Calculated properties

Compound  Symmetry  experimental value  Theory  Result
AlB2-type vanadium diboride  -  a = 3, c = 3.1 Å (hexagonal)  MS2  lattice constant a 2.973 Å; c lattice constant 3.029 Å
monocalcium gallate  Pna2_1, orthorhombic  a = 10.189, b = 7.725, c = 9.032 Å (diffraction, on the paper's own axes)  DFT (PBE)  lattice constant a 10.433 Å; unit-cell edge length b 7.860 Å; c lattice constant 9.263 Å
Lu5Si3  P63/mcm  a = 8.21 Å  revPBE+D3  lattice constant a 8.111 Å; c lattice constant 6.018 Å
Hf3Ge2  P4/mbm, tetragonal  a = 7.06, c = 3.72 Å (U3Si2 type)  r2SCAN meta-GGA  lattice constant a 7.110 Å; c lattice constant 3.696 Å
PdIn  Pm-3m  a = 3.22 Å (CsCl type)  RPBE  lattice constant a 3.340 Å
palladium(II) iodate  Pbca, orthorhombic  a = 5.839, b = 6.037, c = 15.071 Å (293 K, diffraction, on the paper's own axes)  revTPSS  lattice constant a 5.979 Å; unit-cell edge length b 6.095 Å; c lattice constant 15.011 Å
C15 NbCo2  Fd-3m, cubic  a = 6.777 Å (MgCu2 type)  optB88-vdW  lattice constant a 6.717 Å
sodalite-type Ca4Al6WO16  I-43m, cubic  a = 9.29 Å (diffraction)  BLYP  lattice constant a 9.504 Å
Re2C  P6_3/mmc, hexagonal  a = 2.842, c = 9.858 Å (powder XRD)  BEEF-vdW  lattice constant a 2.859 Å; c lattice constant 9.898 Å
defect chalcopyrite zinc selenogallate  -  a = 5.496, c = 10.99 Å (thiogallate)  LAK  lattice constant a 5.658 Å; c lattice constant 11.076 Å
Ru2TiGe  Fm-3m, cubic  a = 6.034 Å (polycrystal, 300 K, powder X-ray diffraction)  r2SCAN meta-GGA  lattice constant a 6.050 Å
sodium trihydrogen selenite  P2_1/c, monoclinic  -  r2SCAN meta-GGA  lattice constant a 5.804 Å; unit-cell edge length b 4.853 Å; c lattice constant 11.564 Å; beta 118.19 °
C15 LuRh2  Fd-3m, cubic  a = 7.412 Å (C15 Cu2Mg type)  rev-vdW-DF2  lattice constant a 7.421 Å
L10 PtHg  -  a = 2.971, c = 3.825 Å (diffraction)  vdW-DF2  lattice constant a 3.159 Å; c lattice constant 4.119 Å
BaY2ZnO5  Pnma  a = 7.07, b = 12.337, c = 5.709 Å (orthorhombic green phase (BaY2CuO5 type), (Pbnm setting, x-ray powder Rietveld refinement, on the paper's own axes)  HSE06 hybrid DFT  lattice constant a 12.308 Å; unit-cell edge length b 5.697 Å; c lattice constant 7.078 Å
fcc Ca  Fm-3m  a = 5.588 Å (fcc)  PBE+D3  lattice constant a 5.435 Å
lead bromide fluoride  P4/nmm, tetragonal  a = 4.18, c = 7.59 Å  vdW-DF-cx  lattice constant a 4.167 Å; c lattice constant 7.543 Å
orthorhombic germanium(II) selenide  -  a = 10.833, b = 3.836, c = 4.395 Å (orthorhombic alpha-GeSe, single crystal, 250.7 K, Pnma setting, single-crystal XRD, on the paper's own axes)  rVV10  lattice constant a 11.216 Å; unit-cell edge length b 3.944 Å; c lattice constant 4.520 Å
yttrium tetraboride  P4/mbm, tetragonal  a = 7.098, c = 4.018 Å (UB4 type, 298 K)  revPBE  lattice constant a 7.138 Å; c lattice constant 4.042 Å
SnP2S6  R3, rhombohedral  a = 5.999, c = 19.424 Å (layered rhombohedral R3, hexagonal setting)  MS2  lattice constant a 6.078 Å; c lattice constant 20.893 Å
orthorhombic palladium diselenide  -  a = 5.741, b = 5.866, c = 7.691 Å (powder, on the paper's own axes)  rVV10  lattice constant a 5.979 Å; unit-cell edge length b 6.071 Å; c lattice constant 7.403 Å
Pb4(BO3)2(SO4)  P21/c  -  MS2  lattice constant a 6.955 Å; unit-cell edge length b 15.907 Å; c lattice constant 9.524 Å; beta 109.55 °
MnP-type cobalt monophosphide  -  a = 5.08, b = 3.28, c = 5.59 Å (powder X-ray diffraction, on the paper's own axes)  revPBE+D3  lattice constant a 4.977 Å; unit-cell edge length b 3.203 Å; c lattice constant 5.439 Å
silver metaniobate  Pbcm, orthorhombic  a = 5.547, b = 5.604, c = 15.642 Å (polycrystal, 295 K, on the paper's own axes)  r2SCAN+D4  lattice constant a 5.554 Å; unit-cell edge length b 5.616 Å; c lattice constant 15.552 Å